{"compound": "monoclinic Li4Ge9O20", "space_group": "C2", "method": "DFT (r2SCAN)", "V/N [Å³ per atom]": 11.2}
{"compound": "Cs2Mn3S4", "space_group": "C222", "method": "r2SCAN+rVV10", "V/N [Å³ per atom]": 25.6, "experiment": "Cs2Mn3S4 (Ibam): volume = 26.86 Å³/atom (diffraction)"}
{"compound": "orthorhombic Mo2NiK2O8", "space_group": "Cmce", "method": "r2SCAN+U", "V/N [Å³ per atom]": 16.9, "experiment": "volume = 16.80 Å³/atom (diffraction)"}
{"compound": "C6H7N3O", "space_group": "C2/c", "method": "r2SCAN+rVV10", "V/N [Å³ per atom]": 8.7, "experiment": "volume = 9.54 Å³/atom (293 K, diffraction)"}
{"compound": "Cs2HgPuBr6", "space_group": "Pmmn", "method": "r2SCAN+U", "V/N [Å³ per atom]": 47.0}
{"compound": "cubic Zn2NiZr", "space_group": "F-43m", "method": "DFT (r2SCAN)", "V/N [Å³ per atom]": 14.7}
{"compound": "trigonal Cd2MgP2", "space_group": "P-3m1", "method": "DFT (r2SCAN)", "V/N [Å³ per atom]": 20.6}
{"compound": "NaAgMoBr6", "space_group": "P-31c", "method": "r2SCAN+U+rVV10", "V/N [Å³ per atom]": 27.7}
{"compound": "orthorhombic Ga3Ni4Sr2", "space_group": "Cmce", "method": "DFT (r2SCAN)", "V/N [Å³ per atom]": 16.9}
{"compound": "monoclinic Na2SrMgP2O8", "space_group": "P2_1/c", "method": "DFT (r2SCAN)", "V/N [Å³ per atom]": 11.6, "experiment": "volume = 11.61 Å³/atom (diffraction)"}
{"compound": "trigonal Cu2Li14S9", "space_group": "P-3", "method": "DFT (r2SCAN)", "V/N [Å³ per atom]": 16.3}
{"compound": "tetragonal Mo2W5V", "space_group": "I4/mmm", "method": "DFT (r2SCAN)", "V/N [Å³ per atom]": 15.5}